DFT results

With r2SCAN+D3(BJ), we obtain for Bi3SbS4Te2 in Cm a bulk modulus K of 34 GPa.
With DFT-r2SCAN, we obtain for Cr4Te3Se5 in R3, No. 146 a volume of 21.4 Å³/atom.
Calculations on 3R-CuAlO2 with DFT-r2SCAN (remark: without LO-TO splitting) yield a highest Γ-point phonon frequency of 773 cm^-1. In experiments on it, the highest zone-centre phonon is 767.2 cm⁻¹ (rhombohedral delafossite, Raman spectroscopy).
Calculations on FrK4Br5 in Immm, No. 71 (uniaxially strained by +1.2% along [010]) with DFT-PBEsol yield a calculated E_g^dir of 4.021 eV.
Calculations on B19 VPt in Pmma with PET-OMAD-S (machine-learned potential) yield a volume of 13.8 Å³/atom. In the lab, VPt (P4/mmm) shows a volume of 14.08 Å³/atom (diffraction).
Calculations on Sb4Se3 in R-3m, No. 166 with r2SCAN+D3(BJ) yield a volume of 28.3 Å³/atom.
Calculations on Ga5N3As2 in R3m, No. 160 (biaxial ε_∥ = -1%, (10-10) plane) with CHGNet 0.3.0 (machine-learned potential) yield a lowest Γ-point phonon frequency excluding acoustic modes (imaginary reported as negative) of 34.20 cm^-1.
Calculations on TiSiC2 in P3m1, No. 156 (at a pressure of 3 GPa) with DFT-r2SCAN yield a lowest Γ-point phonon frequency excluding acoustic modes (imaginary reported as negative) of 209.1 cm^-1, a mean phonon thermal conductivity κ_ph at a temperature of 300 K of 104.3 W/mK, a phonon thermal conductivity perpendicular to the c-axis at 300 K of 122.4 W/mK, a κ_L,c(300 K) of 68.16 W/mK and an average κ_L at 300 K (isotopically pure) of 112.8 W/mK.